At the r2SCAN+rVV10 level, rhombohedral AuCoSe₂ (space group R3̄m) shows an average volume per atom of 19.4 Å³/atom.
At the DFT-r2SCAN level, orthorhombic CoGeSn (space group Cmce) shows an average volume per atom of 16.5 Å³/atom.
At the r2SCAN+rVV10 level, Nb2Se5 (space group P21/m) shows an average volume per atom of 22.2 Å³/atom.
According to DFT-r2SCAN, monoclinic CaFeNbO₆Sr (space group Cc) has an average volume per atom of 12.2 Å³/atom.
According to DFT-r2SCAN, monoclinic CoS₆Zr₃ (space group Cm) has an average volume per atom of 20.6 Å³/atom.
At the DFT-r2SCAN level, rhombohedral HfN₄Zn₄ (space group R3̄m) shows an average volume per atom of 12.4 Å³/atom.
According to DFT-r2SCAN, orthorhombic Ga₂N₄W (space group Pmn2₁) has an average volume per atom of 13.6 Å³/atom.
At the r2SCAN+rVV10 level, chalcopyrite-type zinc germanium diphosphide shows an average volume per atom of 19.7 Å³/atom. In the lab, ZnGeP2 (I-42d) shows a volume of 20.05 Å³/atom (diffraction).
According to DFT-r2SCAN, Fe2P-type hafnium(IV) oxide (no spin) has an average volume per atom of 9.7 Å³/atom. Experiment gives HfO2 (P21/c) a volume of 11.53 Å³/atom (diffraction).
At the r2SCAN+rVV10 level, tetragonal ordered PbZr₀.₂₅Ti₀.₇₅O₃ (space group I4mm) shows an average volume per atom of 13.1 Å³/atom.
At the DFT-r2SCAN level, trigonal Mg₄O₅V (space group P3̄m1) shows an average volume per atom of 9.4 Å³/atom.
According to DFT-r2SCAN, orthorhombic Nb₃Se₄Te₂Ti (space group C222₁) has an average volume per atom of 22.3 Å³/atom.
According to DFT-r2SCAN, triclinic Nb₂O₅Zr (space group P1̄) has an average volume per atom of 12.6 Å³/atom.
At the r2SCAN+rVV10 level, Zr3O5(O2) (space group P21/c) shows an average volume per atom of 11.2 Å³/atom.
According to DFT-r2SCAN, tetragonal Mn₄NbSbSnTi (space group P4/mmm) has an average volume per atom of 16.3 Å³/atom.
At the DFT-r2SCAN level, monoclinic Ag₂MoPd (space group P2₁/m) shows an average volume per atom of 16.4 Å³/atom.
According to r2SCAN+rVV10, monoclinic BeCd₂HgTe₄ (space group Pc) has an average volume per atom of 31.0 Å³/atom.
At the r2SCAN+rVV10 level, hexagonal NdPd₂Sb (space group P6₃/mcm) (no spin) shows an average volume per atom of 20.7 Å³/atom.
At the DFT-r2SCAN level, tetragonal Fe₃Si₅ (space group I4/mcm) (no spin) shows an average volume per atom of 12.6 Å³/atom.
According to DFT-HSE06, orthorhombic bismuth orthotantalate (space group Pnna) has an average volume per atom of 13.9 Å³/atom. Experimentally, BiTaO4 (Pnna) has a volume of 13.72 Å³/atom (diffraction).
At the r2SCAN+rVV10 level, monoclinic AsO₅Sb (space group C2/c) shows an average volume per atom of 13.2 Å³/atom. In the lab, AsO5Sb (P212121) shows a volume of 14.04 Å³/atom (diffraction).
According to r2SCAN+U, triclinic CoNaO₄Ta (space group P1) has an average volume per atom of 11.3 Å³/atom.
According to r2SCAN+rVV10, trigonal AISe (space group P3m1) has an average volume per atom of 24.3 Å³/atom. When AgInSe2 (I-42d) is measured, the volume is 27.27 Å³/atom (diffraction).
According to r2SCANh, monoclinic BiCs₂Cu₃S₄ (space group C2/m) has an average volume per atom of 26.2 Å³/atom.
According to DFT-PBEsol, cubic AlNi₂Si (space group Fm3̄m) has an average volume per atom of 11.2 Å³/atom.
According to r2SCAN+rVV10, monoclinic ordered Ba₀.₂₅Sr₀.₇₅AgBi (space group C2/m) has an average volume per atom of 30.4 Å³/atom.
According to DFT-r2SCAN, orthorhombic AgCaF₅Sr (space group Cmcm) has an average volume per atom of 14.7 Å³/atom.
At the r2SCAN+rVV10 level, Sr2AuHgGeAs (space group Pmma) shows an average volume per atom of 25.5 Å³/atom.
According to DFT-r2SCAN, tetragonal OsSiTa₂ (space group P4₂/n) has an average volume per atom of 15.7 Å³/atom.
At the r2SCAN+rVV10 level, Sr2YBiSe5 (space group Pnma) shows an average volume per atom of 29.1 Å³/atom.
At the DFT-r2SCAN level, rhombohedral BiCrO₆SrTc (space group R3) shows an average volume per atom of 12.2 Å³/atom.
According to DFT-HSE06, orthorhombic MgO₅Si₂ (space group Pmmn) has an average volume per atom of 9.0 Å³/atom.